First-principles data

HSE06+D3(BJ) gives Mo3Re2S7Te3 [Cm] a theoretical band gap of 0.55 eV.

HSE06 gives Ti substituting for Y (site 2 of 3) in Y3Sc2InN6 [Cm] (1 in 6) (remark: doubtful: it includes the strain energy of another functional's geometry) a substitution energy of 0.82 eV.

PBEsol gives CaZrNb2O8 [No. 119] a static permittivity of 16.5.

LDA gives Hf6CoIn2 [P-62m] (remark: doubtful: it includes the strain energy of another functional's geometry) an energy of formation of -0.26 eV per atom.

PBEsol+SOC predicts that Np2NSb [R-3m] has a net moment of 1.53 μB per atom.

r2SCAN+SOC gives an arsenic-for-germanium substitution (site 1 of 3) in SnGe7 [No. 146] (1 in 28) a density of states within about 0.4 eV of the Fermi level of 0.233 states/eV per atom.

HSE06 gives LaGaSe2 [No. 26] a lattice constant a of 4.248 Å, a lattice constant b of 5.847 Å, a lattice constant c of 7.975 Å, a density of 6.147 g/cm³, a mean distance to the nearest neighbour of 2.680 Å and a shortest distance between two atoms of 2.485 Å.

PBEsol predicts that the (100) surface of PbSn4S5 [I4] (13.7 Å film) has a surface energy of 0.27 J/m².

HSE06 predicts that a neutral indium-site vacancy in Cs2InF5 [No. 123] (32-atom cell) has a theoretical widest gap near the Fermi level of 4.742 eV, a theoretical gap between filled and empty levels of 1.117 eV, a net spin moment of the cell of 3 μB and a largest spin moment on one atom of 0.744 μB.

PBEsol gives the (10-10) Sc3CuZn3Si2 surface [No. 189] (22.1 Å film) a density of states within about 0.2 eV of the Fermi level of 0.398 states/eV per atom.

HSE06 gives a (110) surface slab of MgZrAg (about 12 Å thick (on the ordered crystal's own axes), with Au for the outermost Ag) a work function of 4.00 eV.

r2SCAN gives Sr2Au4ZnSi3 [No. 115] a density of states within about 0.4 eV of the Fermi level of 0.370 states/eV per atom.

WC predicts that SrAu2SiSe4 [No. 23] (remark: doubtful: it includes the strain energy of another functional's geometry) has an energy of formation of -0.64 eV per atom.

r2SCAN+SOC predicts that a zinc-for-palladium substitution in Y2PdGa [No. 11] (1 in 8) has a density of states within about 0.4 eV of the Fermi level of 0.674 states/eV per atom.

In the lab, undoped PbO (tetragonal alpha-PbO, P4/nmm) shows a band gap of 1.9 eV (optical measurement). GW (G0W0 from HSE06) gives a chromium-for-lead substitution in alpha-lead(II) oxide [No. 129] (1 in 16) a theoretical widest gap near the Fermi level of 1.362 eV and a theoretical gap between filled and empty levels of 1.362 eV.

r2SCAN+SOC predicts that a neutral iridium-site vacancy (site 2 of 3) in La2Ir4CuSi3 [No. 115] (30-atom cell) has a density of states within about 0.4 eV of the Fermi level of 0.497 states/eV per atom.

r2SCAN+D3(BJ) gives Sn2PtS4Se2 [Cm] an energy of formation of -0.52 eV per atom.

optPBE-vdW gives a nickel-for-aluminum substitution in LaGa6Al [No. 123] (1 in 4) a density of states within about 0.4 eV of the Fermi level of 0.370 states/eV per atom.

PBEsol predicts that a hafnium-for-strontium substitution (site 1 of 2) in Sr3SbO6 [No. 148] (1 in 12) has a density of states within about 0.4 eV of the Fermi level of 0.588 states/eV per atom.

PBEsol gives a vanadium-for-niobium substitution in BaNbO3 [No. 194] (1 in 8) (remark: doubtful: the moment doesn't fit the electron count, so bands are partly filled on this k-mesh) a density of states within about 0.4 eV of the Fermi level of 0.256 states/eV per atom, a spin polarisation near the Fermi level of 11.99 %, a net spin moment of the cell of 1.258 μB and a largest spin moment on one atom of 0.915 μB.

MS0 gives uranium oxyselenide [No. 129] (remark: doubtful) a density of states within about 0.2 eV of the Fermi level of 2.173 states/eV per atom and a spin polarisation near the Fermi level of 99.73 %.

r2SCAN predicts that the (11-20) MoNi2Si3 surface [No. 160] (3.7 Å film) has a mean distance to the nearest neighbour of 2.258 Å, a distance between the film's outermost nuclei of 2.402 Å and a shortest distance between two atoms of 2.207 Å.

HSE06 gives a neutral Se vacancy in CdZn2SeTe2 [I-4m2] (30-atom cell, from the pure elements) (remark: doubtful: it includes the strain energy of another functional's geometry) a defect formation energy of 3.41 eV.

HSE06 predicts that the (100) HfAsP surface [No. 129] (10.7 Å film) (remark: doubtful) has a density of states within about 0.2 eV of the Fermi level of 0.283 states/eV per atom.